formula; space group; system; theory; remark; result; experimental value
Al4P2AsSb; P3m1; (11-20) surface, 10.0 Å film; r2SCAN meta-GGA; -; γ_surf 0.7 J/m²; -
Cd4SeTe3; Amm2; -; DFT-LDA; -; mean atomic volume 31 Å³/atom; -
WPdNi4; F-43m, #216; neutral tungsten-site vacancy, 24-atom supercell, referenced to the pure elements; SevenNet-l3i5 (machine-learned potential); -; E_f 1.9 eV; -
HfPtS2Se2; P-3m1; neutral Pt-on-Se antisite, 24-atom cell, from the pure elements; r2SCAN-L; doubtful: it includes the strain energy of another functional's geometry; E_f 1.5 eV; -
Sr2CaWN4; Pmn21, #31; neutral calcium-on-tungsten antisite, calculated in a cell of 32 atoms; HISS; -; "calculated widest band gap in the vicinity of the Fermi level 2.095 eV; calculated HOMO-LUMO energy gap ΔE_HL 2.095 eV; total magnetization of the cell 4 μB; largest local magnetic moment (spin contribution) 0.831 μB"; -
Ca6Zn5Sn; Immm; -; PET-OMat-S (machine-learned potential); -; bulk modulus B 32 GPa; -
ordered Hf2.5Zr1.5N; C2/c, #15; neutral hafnium-site vacancy (12-fold site), 40-atom supercell, referenced to the pure elements; MACE-MPA-0 (machine-learned potential); -; E_f 2.3 eV; -
(010)-oriented ordered Mg0.5Zn0.5Te surface; Pna21, #33; 4.4 Å thick; HSE06 hybrid DFT; -; calculated minimum direct energy gap 3.721 eV; -
(10-10)-oriented CdZn2Se3 surface; P31m, #157; 12.2 Å thick; GGA-PBEsol; -; calculated minimum direct energy gap 1.551 eV; -
K7TaAs4; Pmn21, #31; neutral potassium-site vacancy (9-fold site), calculated in a cell of 24 atoms; HSE06 hybrid DFT; doubtful: the k-mesh, or the interpolation on it, may be too coarse; calculated widest band gap in the vicinity of the Fermi level 1.286 eV; undoped K7TaAs4 (Pmn21): band gap = 1.8 eV
(10-10)-oriented TiTaAl surface; P63/mmc, #194; 15.8 Å thick; r2SCAN+rVV10; -; average DOS within approximately ±0.2 eV of the Fermi level 0.611 states/eV per atom; -
SrMo2Si2C; P4/mmm, #123; neutral hydrogen interstitial, 24-atom supercell, referenced to the pure elements; r2SCAN+rVV10; -; E_f 0.3 eV; -
ordered BaVNiAs1.5P0.5; C2, #5; -; SOGGA; -; total magnetic moment per atom 0.2 μ_B/atom; -
pyrite-type SiN2; -; bismuth incorporated on the silicon sublattice, 1 out of 16; r2SCAN+rVV10; -; "calculated widest band gap in the vicinity of the Fermi level 2.066 eV; calculated HOMO-LUMO energy gap ΔE_HL 0.247 eV"; -
GaAl5PAs5; R3, #146; neutral arsenic-site vacancy (site 2 of 3), calculated in a cell of 24 atoms; DFT-LDA; -; "calculated widest band gap in the vicinity of the Fermi level 0.340 eV; calculated HOMO-LUMO energy gap ΔE_HL 0.000 eV"; -
Rb2PdF3Cl; Amm2; -; GGA-PBEsol; -; "polycrystalline shear modulus in the Voigt-Reuss-Hill approximation 10.18 GPa; Hill Young's modulus E_H 25.82 GPa; ν (Hill average) 0.267; polycrystalline longitudinal sound velocity 2.852 km s⁻¹; aggregate shear-wave velocity V_S 1.607 km s⁻¹"; -
PdBiTe; P213, #198; -; PET-MAD-S 1.6 (machine-learned potential); -; E_f -0.4 eV atom⁻¹; -
Ta2RuCo5; Cmmm; Pd substituting for Ru, 1 in 4; GGA-PBEsol; -; ΔE_sub -0.2 eV; -
AgBi2Se3Cl; P21/m, #11; iodine incorporated on the chlorine sublattice, 1 out of 4; r2SCAN meta-GGA; -; ΔE_sub 1.0 eV; -
TiFePd4; Cmmm, #65; neutral palladium-site vacancy (site 1 of 2), 36-atom supercell, referenced to the pure elements; GGA-PBEsol; -; E_f 2.1 eV; -
In7AlP8; Fmm2; neutral Li interstitial, 32-atom cell, from the pure elements; GGA-PBEsol; doubtful; E_f 0.0 eV; -
clinopyroxene magnesium metagermanate; C2/c, #15; tin incorporated on the germanium sublattice, 1 out of 8; TM; doubtful: it includes the strain energy of another functional's geometry; ΔE_sub 1.1 eV; -
CoHfF6; Fm-3m, #225; iron incorporated on the cobalt sublattice, 1 out of 4; r2SCAN meta-GGA; -; "total magnetization of the cell 13 μB; largest local magnetic moment (spin contribution) 3.857 μB"; -
Hf5C3Sn2; P-1; neutral C vacancy (site 1 of 2), 30-atom cell; GGA-PBEsol; -; average DOS within approximately ±0.4 eV of the Fermi level 0.361 states/eV per atom; -
(110)-oriented Hf2MnRh surface; Fm-3m, #225; 4.5 Å thick; HSE06 hybrid DFT; doubtful: it includes the strain energy of another functional's geometry; γ_surf 1.7 J/m²; -
Ga7AlP7As; Cm; neutral P-on-Ga antisite (site 3 of 7), 32-atom cell, from the pure elements; GGA-PBEsol; doubtful; E_f 2.4 eV; -
SrAg2Al2; P4/nmm, #129; -; GGA-PBEsol; -; mean atomic volume 21 Å³/atom; -
Mg5GaSn; P4/mmm; neutral Mg vacancy (14-fold site), 28-atom cell; rMS-RPBEl; -; average DOS within approximately ±0.4 eV of the Fermi level 0.281 states/eV per atom; -
Cs2LuAgCl6; Fm-3m, #225; neutral silver-on-cesium antisite, 40-atom supercell, referenced to the pure elements; PET-OMat-S (machine-learned potential); -; E_f 4.0 eV; -
τ4-FeAl3Si2; Pbcn, #60; -; HSE06 hybrid DFT; -; average DOS within approximately ±0.4 eV of the Fermi level 0.209 states/eV per atom; -
Tl2SeBr6; I4/m; (101) surface, 17.7 Å film; GAM; doubtful: it includes the strain energy of another functional's geometry; γ_surf 0.1 J/m²; -
(10-10)-oriented CaPt2In surface; P63/mmc, #194; 11.8 Å thick; HSE06 hybrid DFT; -; calculated VBM–CBM gap 0.0 eV; -